Calculated properties

GGA-PBE run on AgMo (Cmmm), (100) biaxial strain, ε = -1.6% finished: V/N = 16.3 Å³/atom
SevenNet-l3i5 (machine-learned potential) run on nickel titanium (TiNi) (P-6m2) (remark: doubtful: it relaxed to a cell whose proportions differ from the given one's by over 8%) finished: V/N = 14.2 Å³/atom; vs measured: TiNi (P21/m): volume = 13.68 Å³/atom (diffraction)
GGA-PBEsol run on ordered Sn0.125Ge0.875 (Pmm2) finished: V/N = 24.3 Å³/atom
GGA-PBEsol run on Na4Fe4PAs3 (Pmm2) finished: V/N = 16.7 Å³/atom
revPBE run on CSiTa2 (R-3m) finished: V/N = 14.3 Å³/atom
GGA-PBE run on ordered Sn0.5Ge0.5 (P2/c) finished: V/N = 23.9 Å³/atom
r²SCAN run on stishovite (SiO2) (P42/mnm), +1.2% uniaxial strain along [110] finished: V/N = 7.9 Å³/atom; vs measured: unstrained SiO2 (P42/mnm): volume = 7.75 Å³/atom (diffraction)
LDA run on AuCuSn2 (R-3), +1% biaxial strain in the (0001) plane finished: V/N = 20.2 Å³/atom
GGA-PBE run on Ge3HfO8 (Immm) finished: V/N = 10.6 Å³/atom
GGA-PBEsol run on ordered Hf0.5Ti0.5Si0.5Ge0.5 (Pmm2) finished: V/N = 16.5 Å³/atom
BLYP run on hieratite (potassium fluorosilicate) finished: V/N = 15.0 Å³/atom; vs measured: volume = 14.99 Å³/atom (diffraction)
LDA run on ordered NiGa0.5Al0.5 (P4/mmm) finished: V/N = 11.4 Å³/atom
GGA-PBE run on ordered In0.5Ga0.25Al0.25N (Cm), (001) biaxial strain, ε = +1% finished: V/N = 13.6 Å³/atom
MACE-MPA-0 (machine-learned potential) run on Cd4Hg2STe5 (P3m1), -1% uniaxial strain along [0001] finished: V/N = 35.1 Å³/atom
r²SCAN run on SnSSe (Cc), -0.8% uniaxial strain along [010] finished: V/N = 30.6 Å³/atom
PET-MAD-S 1.6 (machine-learned potential) run on fluorite CdF2 (Fm-3m) finished: V/N = 13.0 Å³/atom; vs measured: volume = 13.03 Å³/atom (diffraction)